Calculations on LiNbO2 (P63/mmc) (+3% uniaxial strain along [11-20]) with GGA-PBEsol (remark: without LO-TO splitting) yield a maximum zone-center phonon frequency (no LO-TO splitting) of 691 1/cm.
Calculations on ZnCd2Se3 (P3m1) (-1% uniaxial strain along [0001]) with r²SCAN (remark: without LO-TO splitting) yield a maximum zone-center phonon frequency (no LO-TO splitting) of 233 1/cm.
With r²SCAN+D3(BJ), we obtain for ordered ZrS1.5Se0.5 (C2/m) (remark: without LO-TO splitting) a maximum zone-center phonon frequency (no LO-TO splitting) of 331 1/cm.
Calculations on RbLiCdO2 (P3m1) with GGA-PBEsol (remark: without LO-TO splitting) yield a maximum zone-center phonon frequency (no LO-TO splitting) of 496 1/cm.
With GGA-PBEsol, we obtain for Ba2AsCl (P4/mmm) (remark: without LO-TO splitting) a maximum zone-center phonon frequency (no LO-TO splitting) of 152 1/cm.
With r²SCAN, we obtain for Mn3Co4Ge2 (P-3m1) (remark: without LO-TO splitting) a maximum zone-center phonon frequency (no LO-TO splitting) of 294 1/cm.
With GGA-PBEsol, we obtain for inverse perovskite Ti3InN (remark: without LO-TO splitting) a maximum zone-center phonon frequency (no LO-TO splitting) of 604 1/cm.
With r²SCAN, we obtain for KLiPdCl6 (P312) (-2.4% biaxial strain in the (11-20) plane) (remark: without LO-TO splitting) a maximum zone-center phonon frequency (no LO-TO splitting) of 349 1/cm.
With GGA-PBEsol, we obtain for Hg3Mg3S5Te (P3m1) (on the lattice of Cd3Mg3S5Te) (remark: without LO-TO splitting) a maximum zone-center phonon frequency (no LO-TO splitting) of 372 1/cm.
With r²SCAN, we obtain for RbCa2O6At (R-3) (on the lattice of RbSr2O6At) (remark: without LO-TO splitting) a maximum zone-center phonon frequency (no LO-TO splitting) of 651 1/cm.
Calculations on ordered Zr2In0.5Ga0.5 (C2/m) with GGA-PBEsol (remark: without LO-TO splitting) yield a maximum zone-center phonon frequency (no LO-TO splitting) of 208 1/cm.
Calculations on ScZr2MgN (P4/mmm) (+0.8% biaxial strain in the (001) plane) with PET-OMat-S (machine-learned potential) (remark: without LO-TO splitting) yield a maximum zone-center phonon frequency (no LO-TO splitting) of 514 1/cm.
With HSE06, we obtain for KHI2 (I4/mcm) (-1.5% biaxial strain in the (001) plane) (remark: without LO-TO splitting) a maximum zone-center phonon frequency (no LO-TO splitting) of 701 1/cm.
With r²SCAN, we obtain for Al2BAs3 (P3m1) (at 4.5 GPa) (remark: without LO-TO splitting) a maximum zone-center phonon frequency (no LO-TO splitting) of 659 1/cm.
With WC, we obtain for B2 AuMg (Pm-3m) (remark: without LO-TO splitting) a maximum zone-center phonon frequency (no LO-TO splitting) of 215 1/cm.
Calculations on MoSi2-type Au2Al with GGA-PBEsol (remark: without LO-TO splitting) yield a maximum zone-center phonon frequency (no LO-TO splitting) of 200 1/cm.
With r²SCAN, we obtain for LuTaN2 (P63/mmc) (remark: without LO-TO splitting) a maximum zone-center phonon frequency (no LO-TO splitting) of 678 1/cm.
With LDA, we obtain for ZrIn2Ga (I4/mmm) (remark: without LO-TO splitting) a maximum zone-center phonon frequency (no LO-TO splitting) of 195 1/cm.
With PET-OMat-S+D3(BJ) (machine-learned potential), we obtain for VNO2F6 (Cmmm) (at 1 GPa) (remark: without LO-TO splitting) a maximum zone-center phonon frequency (no LO-TO splitting) of 2455 1/cm.
Calculations on Pb3SnS2Se2 (Cmmm) (at 4 GPa) with optPBE-vdW (remark: without LO-TO splitting) yield a maximum zone-center phonon frequency (no LO-TO splitting) of 228 1/cm.
With PET-OMAD-S+D3(BJ) (machine-learned potential), we obtain for Li2HfI6 (P-31m) (remark: without LO-TO splitting) a maximum zone-center phonon frequency (no LO-TO splitting) of 276 1/cm.
Calculations on LiInRuH6 (P312) with GGA-PBEsol (remark: without LO-TO splitting) yield a maximum zone-center phonon frequency (no LO-TO splitting) of 1953 1/cm.
With GGA-PBEsol, we obtain for NiSi (nickel monosilicide) (P6_3/mmc) (remark: without LO-TO splitting) a maximum zone-center phonon frequency (no LO-TO splitting) of 366 1/cm. When NiSi (Pnma) is measured, the highest zone-centre phonon is 398 cm⁻¹ (film, Raman scattering at room temperature).
With PET-OMAD-S (machine-learned potential), we obtain for ordered GaAs0.8Sb0.2 (Imm2) (remark: without LO-TO splitting) a maximum zone-center phonon frequency (no LO-TO splitting) of 255 1/cm.